Calculated properties

crystal & symmetry & system & theory & remark & result & expt. \\
\hline
TiHf2N & Cmmm, No. 65 & - & MACE-MPA-0 (machine-learned potential) & - & lowest zone-centre optic mode frequency (negative when imaginary) 77.65 1/cm & - \\
TaNbCSn & P-3m1, No. 164 & on the lattice of VNbCSn & OFR2 & - & density of states within about 0.2 eV of the Fermi energy 0.393 states/eV per atom & - \\
ZnBe3SeTe3 & Pm, No. 6 & +2% biaxial strain in the (100) plane & hybrid DFT (HSE06) & - & longest center-to-vertex distance in the Se coordination polyhedron 2.485 Å; strain component in the direction normal to (100) -0.899 % & - \\
AuRb2Cl & R-3m, No. 166 & - & GAM & without LO-TO splitting & top zone-centre optical mode 114 1/cm & - \\
LuScAs2O8 & I-4m2 & - & DFT (r2SCAN) & - & E_form -2.5 eV/atom & - \\
Ti2SrC2 & I4/mmm, No. 139 & - & DFT (r2SCAN) & - & crystal density 4.115 g/cm3; average nearest-neighbor distance ⟨dNN⟩ 2.367 Å; a-axis lattice constant 3.807 Å; unit-cell parameter c 11.55 Å; mean distance d_avg of the 4 nearest atoms from the Ti site 2.130 Å & - \\
IrPtSn4 & P4/mmm & -1.6% biaxial strain in the (001) plane & DFT (PBEsol) & - & calculated band gap Eg 0.0 eV & - \\
Pd3SeS5 & R3, No. 146 & - & rVV10 & - & lowest zone-centre optic mode frequency (negative when imaginary) 123.2 1/cm & - \\
HgCd2MgSSe3 & Pm, No. 6 & - & PET-OMAD-S (machine-learned potential) & - & lowest zone-centre optic mode frequency (negative when imaginary) 23.60 1/cm & - \\
AgBC4P2N2 & Cmm2, No. 35 & - & AM05 & doubtful: it includes the strain energy of another functional's geometry & E_mix (ref. AgBC4N4 and AgBC4P4, both P-43m) -31.62 meV/atom & - \\
Zr3MgN & Pmmm, No. 47 & -2.4% biaxial strain in the (100) plane & PET-OMAD-S (machine-learned potential) & - & average volume per atom 18 A^3/atom & - \\
Ga2FeTe4 & P-42m, No. 111 & -2.4% uniaxial strain along [001] & DFT (PBEsol) & not the ground state & calculated band gap Eg 0.0 eV & - \\
InCuPtMg & F-43m, No. 216 & - & hybrid DFT (HSE06) & without LO-TO splitting & top zone-centre optical mode 251 1/cm & - \\
PtTiZr2Si4 & Pm, No. 6 & - & DFT (PBEsol) & doubtful & electron-phonon resistivity at 300 K 89 micro-ohm cm & - \\
MgHgSn2P4 & I-4 & -1.6% uniaxial strain along [001] & vdW-DF-cx & - & total energy per atom referenced to zero strain 0.882 meV/atom; stress along the uniaxial loading direction (positive for tension) -0.676 GPa & - \\
AgScSe2 & R3m, No. 160 & -1.5% uniaxial strain along [0001] & N12-SX & - & calculated min. direct gap 2.574 eV & - \\
Hg2Cd2SeTe3 & R3m, No. 160 & - & PBEsol+SOC & - & calculated band gap Eg 0.0 eV & - \\
AlBP2 & P-4m2 & +0.5% biaxial strain in the (001) plane & PET-OMAD-S (machine-learned potential) & - & total energy per atom referenced to zero strain 0.448 meV/atom; average in-plane stress (tensile positive) 0.901 GPa & - \\
BaB2HfO6 & R-3, No. 148 & - & DFT (r2SCAN) & - & E_form -3.2 eV/atom & - \\
Ti6GaSi & Pm-3 & - & hybrid DFT (HSE06) & - & average volume per atom 16 A^3/atom & - \\
CaRh3Ga2 & P6/mmm & - & mBEEF & - & average volume per atom 17 A^3/atom & - \\
Ge6SiC & P3m1, No. 156 & - & DFT (LDA) & - & average volume per atom 19 A^3/atom & - \\
ZnPb3O4 & Pmm2 & - & rVV10 & - & average volume per atom 19 A^3/atom & - \\
PbZnP2 & I-42d, No. 122 & +3% biaxial strain in the (001) plane, other dimensions held & DFT (LDA) & - & lowest zone-centre optic mode frequency (negative when imaginary) 68.57 1/cm & - \\
SrAu5 & P6/mmm & - & BEEF-vdW & - & average volume per atom 23 A^3/atom & volume = 21.10 Å³/atom (diffraction) \\
Al2AgPt2Zr3Mg & Amm2, No. 38 & - & DFT (LDA) & doubtful: it includes the strain energy of another functional's geometry & E_form -0.7 eV/atom & - \\
KCl2 & I4/mmm & - & r²SCAN+D3(BJ)-ATM & - & E_form -1.6 eV/atom & - \\
Al5P3As2 & R3m, No. 160 & - & DFT (PBEsol) & - & hole conductivity effective mass (directional harmonic mean) 0.304 m₀; G_Hill 43.15 GPa; Young's modulus (Voigt–Reuss–Hill average) 109.9 GPa; elastic stiffness coefficient c11 147.0 GPa; elastic stiffness coefficient c12 52.29 GPa & - \\
BiSbS2Te & P2/m, No. 10 & - & rVV10 & - & G_Hill 20.19 GPa; Young's modulus (Voigt–Reuss–Hill average) 51.20 GPa; highest Γ-point phonon frequency of the simulation cell 232.5 1/cm; Poisson's ratio (Voigt–Reuss–Hill average) 0.268 & - \\
HfSSe & P3m1, No. 156 & -2% biaxial strain in the (0001) plane & PET-OMAD-S+D3(BJ) (machine-learned potential) & - & average volume per atom 21 A^3/atom & - \\
B2 LuZn & Pm-3m & - & hybrid DFT (HSE06) & doubtful: it includes the strain energy of another functional's geometry & E_form -0.4 eV/atom & - \\
Al3Ag2Y & P6/mmm, No. 191 & - & MACE-MPA-0 (machine-learned potential) & - & compression modulus 97 GPa & - \\